formula; space group; case; method; result; measured
SnCd3Pb2Se6; No. 156; -; HSE06; "theoretical smallest direct gap 0.802 eV; median optical excitation energy 3.070 eV"; -
mercury(II) molybdate; No. 15; keeping the MnMoO4 lattice; HSE06; theoretical smallest direct gap 2.923 eV; -
SnGe3O6; No. 146; -; DD-PBE0; theoretical smallest direct gap 4.726 eV; -
strontium thioaluminate; No. 97; keeping the BaAl2S4 lattice; HSE06; theoretical smallest direct gap 4.846 eV; -
W2TiS5Te; Cm; -; LDA; theoretical smallest direct gap 0.339 eV; -
GaAl5As6; Pmm2; at 1 GPa; PBEsol+SOC; theoretical smallest direct gap 1.194 eV; -
Pb5STe2Se2; No. 44; -; HSE06; theoretical smallest direct gap 0.775 eV; -
In2Ag2S3Te; No. 5; -; AM05; theoretical smallest direct gap 0.342 eV; -
m-zirconia; -; under +4.5% shear between [010] and [100]; evGW@r2SCAN; theoretical smallest direct gap 5.918 eV; unstrained ZrO2 (monoclinic, P21/c): smallest direct gap = 5.3 eV (electron energy loss spectroscopy)
As4Se5; P21/m; on the lattice of As4S5; optPBE-vdW; theoretical smallest direct gap 1.056 eV; -
C3F6; No. 2; at 4 GPa; r2SCAN+D3(BJ); theoretical smallest direct gap 5.348 eV; -
VY2AsO8; No. 82; -; HSE06; "theoretical smallest direct gap 4.641 eV; median optical excitation energy 9.973 eV"; -
tin dioxide; No. 227; -; QSGW; theoretical smallest direct gap 5.127 eV; SnO2 (rutile, P42/mnm): band gap = 3.5 eV
NiRbO6I; No. 149; at 6 GPa; GGA-PBEsol; theoretical smallest direct gap 1.294 eV; -
zinc-blende SrO; F-43m; -; rSCAN; theoretical smallest direct gap 3.599 eV; SrO (NaCl type, Fm-3m): smallest direct gap = 5.79 eV (single crystal, 2 K, direct gap at X point)
3R-CuYO2; -; -; HSE06; "theoretical smallest direct gap 4.071 eV; mh* (harmonic average over directions) 2.632 m₀"; -